{"formula": "In2 Mg1 Sc3", "case": "(110) thin film, t ≈ 8 Å, outermost In atoms replaced with Al", "xc": "HSEsol", "mean density of states in a window of roughly ±0.2 eV centred on E_F [states/eV per atom]": 0.795}
{"formula": "Cl1 O1 V1", "sg": "Pmmn", "xc": "DFT-LDA", "mean density of states in a window of roughly ±0.2 eV centred on E_F [states/eV per atom]": 0.991, "spin polarization P close to the Fermi level [%]": 100, "maximum site-projected spin moment [μ_B]": 1.494, "observed": "ordered moment = 1.3 μB (for V, roughly, at 2 K, by neutron diffraction, on a powder)"}
{"formula": "(010)-oriented Ag1 Al3 surface", "sg": "Pmmn", "case": "4.0-Å-thick slab", "xc": "mTASK", "remark": "doubtful", "mean density of states in a window of roughly ±0.2 eV centred on E_F [states/eV per atom]": 0.451}
{"formula": "(100)-oriented Ca1 Ge2 Mn1 Ru1 surface", "sg": "I-4m2", "case": "8.0-Å-thick slab", "xc": "DFT-LDA", "mean density of states in a window of roughly ±0.2 eV centred on E_F [states/eV per atom]": 0.683, "spin polarization P close to the Fermi level [%]": -18.31, "maximum site-projected spin moment [μ_B]": 3.077}
{"formula": "AuCu2Zn", "sg": "Pmmm", "xc": "HSE06 hybrid DFT", "mean density of states in a window of roughly ±0.2 eV centred on E_F [states/eV per atom]": 0.239, "mean magnitude of the group velocity on the Fermi surface [10⁵ m/s]": 11.69}
{"formula": "(110)-oriented Ag4 Au1 surface", "sg": "I4/mmm", "case": "4.1-Å-thick slab", "xc": "DFT (PBEsol)", "mean density of states in a window of roughly ±0.2 eV centred on E_F [states/eV per atom]": 0.353}
{"formula": "(110)-oriented Ni1 Ru1 Y2 surface", "sg": "Fm-3m", "case": "9.5-Å-thick slab", "xc": "HSE06 hybrid DFT", "remark": "doubtful", "mean density of states in a window of roughly ±0.2 eV centred on E_F [states/eV per atom]": 0.564}
{"formula": "(10-10)-oriented Co1 Ge2 In3 Sc3 surface", "sg": "P-62m", "case": "18.2-Å-thick slab", "xc": "DFT (PBEsol)", "mean density of states in a window of roughly ±0.2 eV centred on E_F [states/eV per atom]": 0.428}
{"formula": "(11-20)-oriented Pt3 Rh1 surface", "sg": "R-3m", "case": "12.4-Å-thick slab", "xc": "r2SCAN meta-GGA", "mean density of states in a window of roughly ±0.2 eV centred on E_F [states/eV per atom]": 1.700}
{"formula": "(10-11)-oriented Ge2 Mg2 Rh3 surface", "sg": "R-3m", "case": "3.6-Å-thick slab", "xc": "WC", "mean density of states in a window of roughly ±0.2 eV centred on E_F [states/eV per atom]": 0.716}
{"formula": "(101)-oriented Mg2 Sc2 Zr1 surface", "sg": "I4/mmm", "case": "9.5-Å-thick slab", "xc": "r2SCAN meta-GGA", "mean density of states in a window of roughly ±0.2 eV centred on E_F [states/eV per atom]": 0.910}
{"formula": "(100)-oriented La1 Zn4 surface", "sg": "Cmcm", "case": "9.4-Å-thick slab", "xc": "HSE06 hybrid DFT", "mean density of states in a window of roughly ±0.2 eV centred on E_F [states/eV per atom]": 0.514}
{"formula": "Y4N3", "sg": "I4/mmm", "case": "(100) surface, 12.2 Å film", "xc": "r2SCAN meta-GGA", "mean density of states in a window of roughly ±0.2 eV centred on E_F [states/eV per atom]": 0.322}
{"formula": "C4 Ta1 V5", "sg": "C2/m", "xc": "r2SCAN meta-GGA", "mean density of states in a window of roughly ±0.2 eV centred on E_F [states/eV per atom]": 0.549}
{"formula": "Au3 Pt1", "case": "(11-20) thin film, roughly 7 Å in thickness, corresponding to a {110} face of the cubic parent", "xc": "vdW-DF3-opt1", "remark": "doubtful", "mean density of states in a window of roughly ±0.2 eV centred on E_F [states/eV per atom]": 0.505}
{"formula": "Ga2 Ge1 Rh2", "sg": "P-3m1", "xc": "r²SCAN+D3(BJ)-ATM", "mean density of states in a window of roughly ±0.2 eV centred on E_F [states/eV per atom]": 0.451}
{"formula": "Co2 Hf2 Ir1", "case": "(100) thin film, ca. 10 Å thick, in the ordered crystal's own setting, outermost Co sites occupied by Fe", "xc": "HSEsol", "mean density of states in a window of roughly ±0.2 eV centred on E_F [states/eV per atom]": 0.378, "spin polarization P close to the Fermi level [%]": 32.72, "maximum site-projected spin moment [μ_B]": 3.201}
{"formula": "Ga2 In2 Mg1", "sg": "P4/mbm", "xc": "r2SCAN meta-GGA", "mean density of states in a window of roughly ±0.2 eV centred on E_F [states/eV per atom]": 0.483}
{"formula": "(010)-oriented Sb3 Se2 Te2 surface", "sg": "C2/m", "case": "10.7-Å-thick slab", "xc": "HSE06 hybrid DFT", "mean density of states in a window of roughly ±0.2 eV centred on E_F [states/eV per atom]": 0.214}
{"formula": "(110)-oriented Al1 La1 Mg1 Y1 surface", "sg": "F-43m", "case": "10.6-Å-thick slab", "xc": "HSE06 hybrid DFT", "mean density of states in a window of roughly ±0.2 eV centred on E_F [states/eV per atom]": 0.520}
{"formula": "MnAl2Ge", "sg": "Cmcm", "case": "(001) surface, 3.9 Å film", "xc": "DFT (PBEsol)", "mean density of states in a window of roughly ±0.2 eV centred on E_F [states/eV per atom]": 0.513, "spin polarization P close to the Fermi level [%]": -45.04, "maximum site-projected spin moment [μ_B]": 0.462}
{"formula": "(100)-oriented N4 W3 Zr3 surface", "sg": "C2", "case": "7.8-Å-thick slab", "xc": "HSE12s", "mean density of states in a window of roughly ±0.2 eV centred on E_F [states/eV per atom]": 0.313}
{"formula": "(100)-oriented Ge2 Ni1 Y1 Zn1 surface", "sg": "I-4m2", "case": "6.0-Å-thick slab", "xc": "BEEF-vdW", "remark": "doubtful", "mean density of states in a window of roughly ±0.2 eV centred on E_F [states/eV per atom]": 0.585}
{"formula": "(001)-oriented Cu1 Hf1 Pt2 surface", "sg": "Pmmn", "case": "9.6-Å-thick slab", "xc": "DFT (PBEsol)", "mean density of states in a window of roughly ±0.2 eV centred on E_F [states/eV per atom]": 0.352}